DFT results

formula & symmetry & theory & average volume per atom [Å³ per atom] & expt. \\
\hline
LaPd5 & F-43m & r2SCAN & 18 & LaPd5 (P6/mmm): volume = 17.97 Å³/atom (diffraction) \\
PdAg2Cu3Sn6 & P3m1 & PET-OMAD-S (machine-learned potential) & 20 & - \\